Calculated properties

At the r2SCAN+D3(BJ) level, VSe2 (space group R3m) (at 2 GPa) (remark: without LO-TO splitting) shows a highest Γ-point phonon frequency of 361 cm⁻¹. At the DFT (r2SCAN) level, Hg4CdSe2Te3 (space group Imm2) shows a longest Hg–neighbour distance in the first coordination sphere of 2.835 Å. According to DFT (PBEsol), TaVNi2Al2 (space group P-4m2) has a V/N of 15 Å³/atom. According to DFT (r2SCAN), V3Au5 (space group Amm2) has a density ρ of 14.30 g/cm³, a mean nearest-neighbour distance of 2.808 Å, a cell parameter a of 4.613 Å, a b-axis lattice constant of 5.844 Å, a length of lattice vector c of 9.803 Å and a mean bond length between the Au site and its 12 nearest neighbours of 2.863 Å. According to PET-OMAD-S (machine-learned potential), WPt2 (space group Immm) (remark: without LO-TO splitting) has a highest Γ-point phonon frequency of 188 cm⁻¹. At the WC level, Si2GeSn (space group Cm) (-0.5% strain applied along the [010] axis) shows a calculated bandgap energy of 0.0 eV. At the optB88-vdW level, In3BAl2Sb6 (space group Pmm2) shows a calculated bandgap energy of 0.0 eV. When IrGe (Pnma) is measured, the formation enthalpy is -66.2 kJ/mol, or -0.343 eV per atom (by direct synthesis calorimetry). At the DFT (LDA) level, IrGe (space group P6_3/mmc) shows a ΔEf of -0.3 eV per atom. At the DFT (PBEsol) level, HfZn5 (space group Cmmm) (remark: without LO-TO splitting) shows a highest Γ-point phonon frequency of 200 cm⁻¹. According to HSE06+D3(BJ), 2H-niobium disulfide (shear strain of +2.25% between the [1-100] and [0001] directions) has a DOS near EF (about ±0.2 eV) of 0.708 states/eV per atom, an energy relative to the unstrained structure of 0.759 meV atom⁻¹ and a shear stress τ of 0.603 GPa. At the r2SCAN+SOC level, Mg4SnC2Sb (space group P-6m2) shows a DOS near EF (about ±0.2 eV) of 0.683 states/eV per atom. In experiments on unstrained Ti2Se (Pnnm), the volume is 16.46 Å³/atom (diffraction). According to SevenNet-l3i5 (machine-learned potential), Ti2Se (space group P63/mmc) (-3.6% biaxial strain in the (0001) plane) has a V/N of 17 Å³/atom. At the DFT (r2SCAN) level, CaOsPtSi2 (space group I-4m2) shows a density ρ of 9.454 g/cm³, a mean nearest-neighbour distance of 2.559 Å, a cell parameter a of 4.103 Å, a length of lattice vector c of 10.05 Å and a mean bond length between the Os site and its 4 nearest neighbours of 2.408 Å. According to r2SCAN+D3(BJ), Au2AsPSe8 (space group P1) has a ΔEf of 0.0 eV per atom. According to DFT (r2SCAN), BaPb3O4 (space group I4mm) (-0.75% uniaxial strain along [100]) (remark: without LO-TO splitting) has a highest Γ-point phonon frequency of 472 cm⁻¹. According to DFT (r2SCAN), LiSc2TaO6 (space group R3) (under biaxial strain of +1.5% in the (0001) plane) has a lowest optical phonon frequency at Γ (imaginary shown as negative) of 157.6 cm⁻¹.